Computed values

With HSE06@PBE, we obtain for a hexagonal diamond Si(11-20) slab (hydrogen-terminated film, 7.7 Å thick) a valence band maximum below the vacuum level of 5.3 eV.

With DFT-PBE, we obtain for an orthorhombic Ti3Sn(001) slab (thickness t = 9.5 Å) a density of states N(E) averaged over approximately EF ± 0.2 eV of 1.431 states/eV per atom.

Calculations on a neutral Al-on-Ga antisite defect in gallium aluminum phosphide (GaAlP2) (R3m) (pure-element reservoirs, 28-atom supercell) with DFT (LDA) (remark: doubtful: it includes the strain energy of another functional's geometry) yield a formation energy E_f of -0.4 eV.

With GFN1-xTB (tight binding), we obtain for a neutral Pt vacancy in Pt (Fm-3m) (27-atom cell, from the pure elements) a formation energy E_f of -0.3 eV. Experimentally, Pt (Fm-3m) has a vacancy formation energy of 34.3 kcal/mol.

With DFT (LDA), we obtain for a HfSiC2(11-20) slab (R3m) (thickness t = 6.6 Å) (remark: doubtful: it includes the strain energy of another functional's geometry) a specific surface energy of 2.0 J m⁻².

With DFT (LDA), we obtain for a sheet of SbVS4 (P2/m) (1 layer) (remark: doubtful) a density of states N(E) averaged over approximately EF ± 0.2 eV of 0.330 states/eV per atom.

With DFT (r2SCAN), we obtain for a Ga atom occupying a Si lattice site (site 1 of 2) in SnSi4Ge5 (I-4m2) (1/12 substitution) an a-axis lattice constant of 3.990 angstrom, a unit cell dimension c of 28.60 angstrom, an average of the 4 shortest interatomic distances from the doping site of 2.441 angstrom and a relative change in volume per atom of 0.458 %.

With DFT (r2SCAN), we obtain for a cubic SrCl2(110) slab (thickness t = 22.0 Å) a conduction band minimum below the vacuum level of 1.1 eV.

With DFT (r2SCAN), we obtain for a two-dimensional (2D) nanosheet of niobium selenide (NbSe2) (P63/mmc) (2L) a density of states N(E) averaged over approximately EF ± 0.2 eV of 0.831 states/eV per atom.

With DFT-PBE, we obtain for zirconium sulfide (ZrS) (Pmmn) (+1% biaxial strain in the (100) plane) a density of states N(E) averaged over approximately EF ± 0.4 eV of 0.611 states/eV per atom.

With DFT-PBEsol, we obtain for the (100) surface of Ta2W intermetallic (Fmmm) (thickness t = 4.8 Å) a density of states N(E) averaged over approximately EF ± 0.2 eV of 0.844 states/eV per atom.

Calculations on the (100) surface of nickel bismuth phosphide (NiBiP) (Pca21) (thickness t = 12.0 Å) with DFT-PBEsol yield a specific surface energy of 0.5 J m⁻².

Calculations on a two-dimensional (2D) nanosheet of Ga2SeS (P3m1) (1 monolayer) with HSE06@PBE (remark: doubtful) yield a conduction band minimum below the vacuum level of 3.5 eV.

With DFT-PBEsol, we obtain for a neutral Be vacancy in KBBF (KBe2BO3F2) (R32) (36-atom cell) a calculated largest gap near EF of 5.599 eV and a calculated energy gap between occupied and unoccupied states of 0.024 eV. Experiment gives undoped KBe2BO3F2 (R32) an optical gap of 8.43 eV (UV absorption edge).

Calculations on CdZn3O4 (R3m) with MACE-MPA-0 (machine-learned potential) yield a G_VRH of 32.21 GPa, a modulus of elasticity (Hill average) of 88.24 GPa, a C11 of 165.9 GPa, a C12 of 83.52 GPa, a C13 of 79.63 GPa and a C33 of 200.9 GPa.

With DFT-PBE, we obtain for the (111) surface of Al3Zn intermetallic (Pm-3m) (thickness t = 11.6 Å) a work function of 4.1 eV.